Computed values

tetragonal Sc<sub>3</sub>ZrIr<sub>2</sub>Rh<sub>2</sub> (P4mm, #99) was studied in r2SCAN meta-GGA, where its D(E) averaged from about 0.2 eV below to about 0.2 eV above E<sub>F</sub> equals 0.446 states/eV per atom.
A15 Cr3Pt (Pm-3n) (+2.25% biaxial strain in the (111) plane) was studied in AM05, where its D(E) averaged from about 0.2 eV below to about 0.2 eV above E<sub>F</sub> equals 1.470 states/eV per atom.
Within DFT (PBEsol), orthorhombic Cr<sub>3</sub>Zn (Cmmm, #65) (with the lattice vectors of Cr<sub>3</sub>Cu) is found to have a D(E) averaged from about 0.2 eV below to about 0.2 eV above E<sub>F</sub> of 0.634 states/eV per atom and a mean Fermi speed of 3.804 10⁵ m/s.
hexagonal W<sub>4</sub>AuGeC<sub>2</sub> (P-6m2, #187) was studied in HSE06 hybrid DFT, where its D(E) averaged from about 0.2 eV below to about 0.2 eV above E<sub>F</sub> equals 0.410 states/eV per atom, its G<sub>VRH</sub> equals 92.85 GPa, its isotropic Young's modulus in the Voigt–Reuss–Hill (VRH) scheme equals 249.1 GPa, its elastic constant C<sub>11</sub> equals 384.5 GPa, its elastic constant C<sub>12</sub> equals 164.7 GPa and its elastic constant C<sub>13</sub> equals 224.1 GPa.
Within MS0, tetragonal Au<sub>2</sub>CuBi (P4/mmm, #123) is found to have a D(E) averaged from about 0.2 eV below to about 0.2 eV above E<sub>F</sub> of 0.287 states/eV per atom and a mean Fermi speed of 8.716 10⁵ m/s.
Within PBEsol+SOC, D019 Mn<sub>3</sub>Sn is found to have a D(E) averaged from about 0.2 eV below to about 0.2 eV above E<sub>F</sub> of 0.850 states/eV per atom, a maximum local spin moment of 3.203 μB and a largest absolute orbital contribution to an atom's magnetic moment of 0.010 μB. Measurements on it find an ordered moment of 2.54 μB (single crystal, for Mn, single-crystal neutron diffraction at 300 K).
Within r2SCAN meta-GGA, NbMo (Imm2) is found to have a D(E) averaged from about 0.2 eV below to about 0.2 eV above E<sub>F</sub> of 0.608 states/eV per atom.
dhcp Al (P63/mmc) (+2.25% biaxial strain in the (0001) plane, other dimensions held) was studied in r2SCAN meta-GGA, where its D(E) averaged from about 0.2 eV below to about 0.2 eV above E<sub>F</sub> equals 0.365 states/eV per atom, its mean Fermi speed equals 13.60 10⁵ m/s, its strain energy per atom equals 11.26 meV per atom and its mean in-plane stress σ<sub>∥</sub> (positive = tensile) equals 4.442 GPa.